DFT results

We ran AM05 on CaBi₂SnO₆ (R-3) and found that its cell volume per atom is 15.1 Å³/atom. When TaNbO₅ (P2/m) is calculated with MACE-MPA-0 (machine-learned potential), the cell volume per atom is 17.5 Å³/atom. We ran DFT (r2SCAN) on In2PSb (R3m) and found that its cell volume per atom is 30.3 Å³/atom. We ran DFT (PBE) on SnSi₃CGe₃ (Cm) and found that its cell volume per atom is 20.3 Å³/atom. When TaNbSb2O10 (Pm) is calculated with PET-OMat-S+D3(BJ) (machine-learned potential), the cell volume per atom is 14.0 Å³/atom. Experimentally, PtSi (Pnma) at ambient pressure has a volume of 14.79 Å³/atom (diffraction). When orthorhombic platinum silicide (Pnma) (pressurized to 12 GPa) is calculated with DFT (r2SCAN), the cell volume per atom is 14.3 Å³/atom. We ran rev-vdW-DF2 on Ge₄SSe₂Te (Pm) ((001)-plane biaxial strain: +1%) and found that its cell volume per atom is 24.7 Å³/atom. When Chevrel phase Mo₆InS₈ ((0001)-plane biaxial strain: -0.75%) is calculated with GFN1-xTB (tight binding), the cell volume per atom is 17.8 Å³/atom. When MoSSe (P3m1) is calculated with PET-MAD-S 1.6+D3(BJ) (machine-learned potential), the cell volume per atom is 19.2 Å³/atom. We ran PBE+D3(BJ) on Nb₂WMoS₈ (Pmm2) ((010)-plane biaxial strain: -1%) and found that its cell volume per atom is 17.7 Å³/atom. When Mn₃Ni₆InGa₂ (P-3m1) is calculated with DFT (r2SCAN), the cell volume per atom is 12.6 Å³/atom. When GaBAs₂ (R3m) is calculated with AM05, the cell volume per atom is 18.0 Å³/atom. We ran DFT (PBEsol) on Hg₂ClI (I4mm) and found that its cell volume per atom is 31.1 Å³/atom. We ran SevenNet-l3i5 (machine-learned potential) on ZrIr₄Zn (F-43m) and found that its cell volume per atom is 16.8 Å³/atom. When ZrTi3S8 (C222) (-1.5% biaxial strain in the (001) plane) is calculated with MACE-MPA-0 (machine-learned potential), the cell volume per atom is 20.7 Å³/atom. We ran DFT-LDA on PtInAl (F-43m) and found that its cell volume per atom is 19.1 Å³/atom. When SnGeTe₂ (R-3m) is calculated with DFT-LDA, the cell volume per atom is 27.9 Å³/atom. In the lab, unstrained RbLaF4 (Pnma) shows a volume of 16.84 Å³/atom (295 K, diffraction). We ran MACE-MPA-0+D3(BJ) (machine-learned potential) on RbLaF₄ (R-3m) ((0001)-plane biaxial strain: +0.8%) and found that its cell volume per atom is 19.7 Å³/atom. When Ag₂Cd (I4/mmm) ((001)-plane biaxial strain: -0.75%) is calculated with vdW-DF-cx, the cell volume per atom is 17.8 Å³/atom. When InGaSe2 (R3m) (+1.2% uniaxial strain along [11-20]) is calculated with SevenNet-l3i5+D3(BJ) (machine-learned potential), the cell volume per atom is 27.0 Å³/atom. We ran DFT-LDA on CsBaBr₃ (Pnma) and found that its cell volume per atom is 37.2 Å³/atom. We ran PET-OMAD-S (machine-learned potential) on Ti₃Ir₃GeSi₂ (P-6) ((0001)-plane biaxial strain: +2%) (remark: doubtful) and found that its cell volume per atom is 14.7 Å³/atom. When Al₃PAs₂ (P3m1) ((0001)-plane biaxial strain: +1.5%) is calculated with GFN1-xTB (tight binding), the cell volume per atom is 22.0 Å³/atom. We ran TPSS on Sn₂SSe (R-3m) ((10-10)-plane biaxial strain: -1%) and found that its cell volume per atom is 25.7 Å³/atom.